According to r²SCAN, TiTaRhAl (space group P4mm) (remark: doubtful) has a resistivity times mean free path, ρλ (along c) of 22.23 10⁻¹⁶ Ω m². At the GGA-PBEsol level, ordered K0.75Na0.25MgSb (space group No. 107) shows an electron effective mass of 0.15 electron masses. At the HSE03 level, GaAlBAs3 (space group No. 156) (+1% (11-20) biaxial strain) shows a computed smallest direct gap of 0.690 eV. According to PET-OMat-S (machine-learned potential), CoCuAl2 (space group No. 225) has a longitudinal speed of sound in a polycrystal of 6.194 km/s, a transverse speed of sound in a polycrystal of 3.221 km/s and an elastic Debye temperature of 463.7 K. In the lab, CaSi (Cmcm) shows a highest zone-centre phonon of 355.9 cm⁻¹ (film, micro-Raman at room temperature). At the r²SCAN level, CrB-type CaSi (space group Cmcm) (remark: without LO-TO splitting) shows a highest zone-center phonon of 380 cm⁻¹. In experiments on LaZn5 (P6/mmm), the formation enthalpy is -188 kJ/mol (give or take 0.039, at 298 K, by solution calorimetry in tin). At the PET-MAD-S 1.6 (machine-learned potential) level, LaZn5 (space group No. 191) shows a formation energy of -0.4 eV per atom. At the DFT-LDA level, Ti2AlB6 (space group No. 166) shows a volume of 8 Å³ per atom. According to GGA-PBEsol, rhombohedral Al4C3 (space group R-3m) (at 5 GPa) has a hole mass (harmonic mean over directions) of 0.759 m_e, a shear modulus (Hill average) of 119.1 GPa, a Young's modulus (Hill average) of 294.1 GPa, an elastic constant C11 of 357.8 GPa and an elastic constant C12 of 139.7 GPa. Experimentally, Sc3In (Pm-3m) has a = 4.46 Å. Experimentally, Sc3In (hexagonal, P63/mmc) has a density of 4.38 g/cm³. According to GGA-PBEsol, L12 Sc3In has a density of 4.671 g/cm³, a mean distance to the nearest neighbour of 3.154 Å, a lattice constant a of 4.461 Å and a mean distance from the Sc site to its 12 nearest neighbours of 3.154 Å. At the GGA-PBEsol level, ZrWC (space group P3m1) shows an elastic Debye temperature of 340.6 K. When Pt (Fm-3m) at ambient pressure is measured, the plasma energy is 5.1 eV. At the DFT-LDA level, Pt (space group Fm-3m) (at 6 GPa) shows a density of states within about 0.2 eV of the Fermi level of 1.746 states/eV per atom, a mean Fermi velocity of 4.475 10⁵ m/s, a Drude plasma energy (mean over directions) of 9.093 eV and a resistivity times mean free path, ρλ (mean over directions) of 3.384 10⁻¹⁶ Ω m². According to GGA-PBEsol, K5Na3S4 (space group P-43m) has a birefringence (extraordinary less ordinary index) of 0.000. In the lab, ZrB2 (P6/mmm) shows a resistivity of 9.2 μΩ cm (AlB2 type, 293 K). According to GGA-PBEsol, AlB2-type ZrB2 (space group No. 191) has a phonon-limited resistivity at 300 K of 5 μΩ cm. According to r²SCAN, tetragonal BaO2 (space group I4/mmm) (at 7.5 GPa) has a hole mass (harmonic mean over directions) of 2.921 m_e. According to r²SCAN, zinc-blende SnC (space group F-43m) has a volume of 16 Å³ per atom. According to PET-OMat-S (machine-learned potential), Cu2RhAg (space group No. 156) has a shear modulus (Hill average) of 49.38 GPa, a Young's modulus (Hill average) of 133.0 GPa, an elastic constant C11 of 231.4 GPa, an elastic constant C12 of 123.2 GPa, an elastic constant C13 of 91.42 GPa and an elastic constant C33 of 230.4 GPa. At the GGA-PBEsol level, AgCuTi2 (space group P3m1) shows a resistivity times mean free path, ρλ (in the basal plane) of 18.38 10⁻¹⁶ Ω m² and a resistivity times mean free path, ρλ (along c) of 21.18 10⁻¹⁶ Ω m². According to vdW-DF-cx, gamma TiAl (at 8 GPa) has a density of states within about 0.2 eV of the Fermi level of 0.873 states/eV per atom, a mean Fermi velocity of 3.787 10⁵ m/s, a Drude plasma energy (mean over directions) of 5.113 eV, a Drude plasma energy (in the basal plane) of 5.291 eV, a Drude plasma energy (along c) of 4.737 eV and a resistivity times mean free path, ρλ (mean over directions) of 8.284 10⁻¹⁶ Ω m². According to WC, hcp La (space group No. 194) (ε_biax = -2.25% in the (10-10) plane, all other strains zero) (remark: doubtful) has a mean Fermi velocity of 3.127 10⁵ m/s. At the MS2 level, hcp Ag (space group No. 194) (relaxed from hcp) shows a density of states within about 0.2 eV of the Fermi level of 0.290 states/eV per atom and a mean Fermi velocity of 12.82 10⁵ m/s. According to GGA-PBEsol, wurtzite MgTe (space group No. 186) has a lowest optical phonon at the zone centre (negative if imaginary) of 36.35 cm⁻¹, a mean lattice thermal conductivity at 300 K of 8.501 W/(m K), a lattice thermal conductivity across the c axis at 300 K of 7.991 W/(m K), a lattice thermal conductivity along the c axis at 300 K of 9.523 W/(m K) and a mean lattice thermal conductivity at 300 K with a single isotope of each element of 8.739 W/(m K). When NbC (Fm-3m) at ambient pressure is measured, the Young's modulus is 580 GPa. When NbC (cubic, Fm-3m) at ambient pressure is measured, the shear modulus is 200 GPa (293 K). When NbC (rock salt, Fm-3m) at ambient pressure is measured, the C11 is 620 GPa (single crystal) and the C12 is 200 GPa (single crystal). According to GGA-PBEsol, rocksalt NbC (space group No. 225) (at 6 GPa) has a density of states within about 0.2 eV of the Fermi level of 0.353 states/eV per atom, a mean Fermi velocity of 8.325 10⁵ m/s, a shear modulus (Hill average) of 233.0 GPa, a Young's modulus (Hill average) of 571.1 GPa, an elastic constant C11 of 779.2 GPa and an elastic constant C12 of 130.7 GPa. According to TPSS, CaRu2As2 (space group No. 139) has a volume of 18 Å³ per atom. At the DFT-LDA level, cubic Mg2Ge shows a volume of 21 Å³ per atom. At the PW91 level, ZrAl2 (space group No. 191) shows a mean Fermi velocity of 6.310 10⁵ m/s. According to AM05, hexagonal LiO (+1.5% (11-20) biaxial strain) has an energy relative to the unstrained cell of 1.643 meV/atom and a mean in-plane stress, positive in tension of 2.244 GPa. According to PET-OMAD-S (machine-learned potential), rocksalt TiC (-0.8% (110) biaxial strain) has a lowest optical phonon at the zone centre (negative if imaginary) of 511.4 cm⁻¹. According to DFT-LDA, PtAgCu2 (space group No. 119) has a density of states within about 0.2 eV of the Fermi level of 0.341 states/eV per atom and a mean Fermi velocity of 7.938 10⁵ m/s. At the r²SCAN level, purple plague (AuAl2) (space group No. 225) shows a density of states within about 0.2 eV of the Fermi level of 0.288 states/eV per atom and a mean Fermi velocity of 11.36 10⁵ m/s. At the GGA-PBEsol level, KSnAs (space group P63mc) shows a lowest optical phonon at the zone centre (negative if imaginary) of 33.81 cm⁻¹, a mean lattice thermal conductivity at 300 K of 2.674 W/(m K), a lattice thermal conductivity across the c axis at 300 K of 3.185 W/(m K), a lattice thermal conductivity along the c axis at 300 K of 1.651 W/(m K) and a mean lattice thermal conductivity at 300 K with a single isotope of each element of 2.710 W/(m K). When Cu2O (Pn-3m) is measured, the electron mass is 0.99 m_e (cuprite). According to r²SCAN, Cu2O (space group No. 224) has an electron effective mass of 0.92 electron masses. At the SevenNet-l3i5 (machine-learned potential) level, Ag2CuAl (space group No. 119) shows an elastic constant C11 of 106.3 GPa, an elastic constant C12 of 111.1 GPa, an elastic constant C13 of 90.44 GPa, an elastic constant C33 of 116.4 GPa and an elastic constant C44 of 16.19 GPa.